crystal & symmetry & functional & lattice constant a [angstrom] & c-axis length [angstrom] & experiment \\
\hline
Co$_{3}$CeB$_{2}$ & No. 191 & DFT-PBE & 5.037 & 3.017 & a = 5.061 Å (298 K) \\
ZnEu$_{2}$Ge$_{2}$OS$_{6}$ & No. 113 & vdW-DF2 & 9.637 & 6.316 & a = 9.397, c = 6.159 Å (powder XRD) \\